W6CoCu (Pm-3) was studied in EAM (force field), where its lowest optical phonon frequency at Γ (imaginary shown as negative) equals 111.4 cm^-1.
Within PET-OMat-S+D3(BJ) (machine-learned potential), cubic indium(III) arsenide (F-43m, no. 216) (+0.75% [111] uniaxial strain) is found to have a lowest optical phonon frequency at Γ (imaginary shown as negative) of 206.9 cm^-1.
Within SevenNet-l3i5 (machine-learned potential), AlB2-type niobium diboride (P6/mmm, no. 191) (-2% [0001] uniaxial strain) is found to have a lowest optical phonon frequency at Γ (imaginary shown as negative) of 368.4 cm^-1.
Within LDA, hexagonal TiGeC2 (P63mc, no. 186) is found to have a lowest optical phonon frequency at Γ (imaginary shown as negative) of 78.03 cm^-1.
trigonal Mo2SSe2Te (P3m1, no. 156) (biaxially strained by +1% in the (0001) plane) was studied in LDA, where its lowest optical phonon frequency at Γ (imaginary shown as negative) equals 27.73 cm^-1.
tetragonal Al2AsP (P-4m2, no. 115) was studied in PBEsol, where its lowest optical phonon frequency at Γ (imaginary shown as negative) equals 113.4 cm^-1.
Within PET-OMat-S (machine-learned potential), cubic LuLaFe4 (F-43m, no. 216) is found to have a lowest optical phonon frequency at Γ (imaginary shown as negative) of 115.6 cm^-1.
Within PET-MAD-S 1.6 (machine-learned potential), trigonal GaAl2P3 (P3m1, no. 156) is found to have a lowest optical phonon frequency at Γ (imaginary shown as negative) of 84.44 cm^-1.
Within PBE+D3(BJ), monoclinic WMoTe4 (Cm, no. 8) (P = 4 GPa) is found to have a lowest optical phonon frequency at Γ (imaginary shown as negative) of 74.23 cm^-1.
Within PBE, cubic strontium titanium oxide (Pm-3m, no. 221) (at the lattice parameters of BaTiO3) is found to have a lowest optical phonon frequency at Γ (imaginary shown as negative) of -249.4 cm^-1.
Within PBEsol, a sheet of SnSe (on the lattice of GeSe) is found to have a lowest optical phonon frequency at Γ (imaginary shown as negative) of 31.84 cm^-1.
Within PBE+D3(BJ), hexagonal Ga2SeS (P63mc, no. 186) (biaxially strained by +1.5% in the (0001) plane, cell otherwise fixed) is found to have a lowest optical phonon frequency at Γ (imaginary shown as negative) of 21.83 cm^-1.
Within Stillinger-Weber (force field), zinc-blende ZnS (F-43m, no. 216) (biaxially strained by -2% in the (111) plane) is found to have a lowest optical phonon frequency at Γ (imaginary shown as negative) of 476.1 cm^-1.
rhombohedral magnesium hafnate (R3c, no. 161) was studied in PBE, where its lowest optical phonon frequency at Γ (imaginary shown as negative) equals 152.6 cm^-1, its relative permittivity ε_r (electronic contribution, averaged over directions) equals 4.048, its n_∞ (orientational average) equals 2.012 and its birefringence Δn (n_e − n_o) equals -0.022.
Within PBEsol, tetragonal germanium oxide (I41/amd, no. 141) (at the lattice parameters of TiO2) is found to have a lowest optical phonon frequency at Γ (imaginary shown as negative) of 170.3 cm^-1 and a relative permittivity ε_r (electronic contribution, averaged over directions) of 4.434. Measurements on unstrained GeO2 (P42/mnm) find an electronic permittivity of 4.1 (in the basal plane).
HgZnS2 (P63mc) was studied in Stillinger-Weber (force field), where its lowest optical phonon frequency at Γ (imaginary shown as negative) equals 38.93 cm^-1.